[vdW-DF-C09] monoclinic CrAu4 (C2/m, no. 12): density of states within about 0.4 eV of the Fermi level = 0.443 states/eV per atom, largest spin moment on one atom = 3.521 μB; vs expt.: CrAu4 (Au4X structure, I4/m): ordered moment 3.2 μB (for Cr, literature magnetic measurement)
[DFT-HSE06] monoclinic ZrIr2Co (C2/m, no. 12) (remark: doubtful: the cells may be in different spin or electronic states, so their differences needn't come from the stated change): density of states within about 0.4 eV of the Fermi level = 0.499 states/eV per atom
[DFT-HSE06] monoclinic Ga2InNSb2 (Cm, no. 8): density of states within about 0.4 eV of the Fermi level = 0.041 states/eV per atom
[HSE12s] orthorhombic ordered TiNbSe0.5S0.5 (Imma, no. 74), +1.12% shear deformation between [010] and [001]: density of states within about 0.4 eV of the Fermi level = 0.466 states/eV per atom
[DFT (LDA)] HfZr2BC (C2/c): density of states within about 0.4 eV of the Fermi level = 0.566 states/eV per atom
[DFT-HSE06] trigonal TiMo3S5Se3 (P3m1, no. 156), at the lattice parameters of TiSn3S5Se3: density of states within about 0.4 eV of the Fermi level = 0.376 states/eV per atom, spin polarisation near the Fermi level = 43.26 %, largest spin moment on one atom = 1.935 μB
[SOGGA] monoclinic ordered Cd0.75Hg0.25SbAs0.25P0.75 (Cm, no. 8): density of states within about 0.4 eV of the Fermi level = 0.365 states/eV per atom, energy of mixing from Cd3HgSb4As4 and Cd3HgSb4P4 in the R3m structure = 3.049 meV/atom
[rev-vdW-DF2+U+SOC] orthorhombic Gd3Pd2Rh4In3 (Imm2, no. 44): density of states within about 0.4 eV of the Fermi level = 0.556 states/eV per atom, largest spin moment on one atom = 6.874 μB, largest orbital moment on one atom, in size = 0.008 μB
[DFT (LDA)] monoclinic ordered Hf0.5Ti0.5Te3 (Pm, no. 6): density of states within about 0.4 eV of the Fermi level = 0.368 states/eV per atom, energy of mixing from HfTe3 and TiTe3 in the P21/m structure = 5.582 meV/atom
[DFT (LDA)] Pd3Sn4 (C2/m): density of states within about 0.4 eV of the Fermi level = 0.390 states/eV per atom
[DFT-HSE06] tetragonal SrLa2InN (P4/mmm, no. 123): density of states within about 0.4 eV of the Fermi level = 0.401 states/eV per atom
[DFT (LDA)] orthorhombic SrIr2Ge2 (Fmmm, no. 69): density of states within about 0.4 eV of the Fermi level = 0.290 states/eV per atom
[BLYP] hexagonal YGa2 (P6/mmm, no. 191): density of states within about 0.4 eV of the Fermi level = 0.426 states/eV per atom
[WC] 9R-BaRuO3, [0001] axis strained uniaxially by +0.8%: density of states within about 0.4 eV of the Fermi level = 0.596 states/eV per atom
[DFT-HSE06] Pd4Cu2InSn (Cmmm): density of states within about 0.4 eV of the Fermi level = 0.262 states/eV per atom, shear modulus (Hill average) = 50.32 GPa, Young's modulus (Hill average) = 135.6 GPa, highest zone-centre vibration of the computed cell = 206.3 cm⁻¹, energy of mixing from Pd2CuIn and Pd2CuSn in the I4/mmm structure = -5.778 meV/atom, Poisson's ratio (Hill average) = 0.347
[r²SCAN+D4] cubic HgO2 (Pa-3, no. 205): density of states within about 0.4 eV of the Fermi level = 0.225 states/eV per atom
[mTASK] hexagonal V4Au3 (P6/mmm, no. 191): density of states within about 0.4 eV of the Fermi level = 1.181 states/eV per atom
[DFT-r2SCAN] monoclinic Au5Sn (C2/m, no. 12): density of states within about 0.4 eV of the Fermi level = 0.312 states/eV per atom, highest zone-centre vibration of the computed cell = 124.3 cm⁻¹
[DFT-HSE06] YRu6P4 (P-6m2): density of states within about 0.4 eV of the Fermi level = 0.318 states/eV per atom
[r²SCAN+SOC] orthorhombic HfNbTa2Ge2 (Cmcm, no. 63): density of states within about 0.4 eV of the Fermi level = 0.402 states/eV per atom
[DFT-r2SCAN] trigonal ZrTa2Rh9 (P-3m1, no. 164): density of states within about 0.4 eV of the Fermi level = 0.631 states/eV per atom, highest zone-centre vibration of the computed cell = 252.6 cm⁻¹, energy of mixing from TaRh3 and ZrRh3 in the Pm-3m structure = -5.583 meV/atom
[LAK] monoclinic Mg2NbO3 (C2/m, no. 12): density of states within about 0.4 eV of the Fermi level = 0.329 states/eV per atom
[DFT-r2SCAN] hexagonal Zr5MoC2N4 (P-6m2, no. 187): density of states within about 0.4 eV of the Fermi level = 0.336 states/eV per atom
[WC+SOC] Au: density of states within about 0.4 eV of the Fermi level = 0.302 states/eV per atom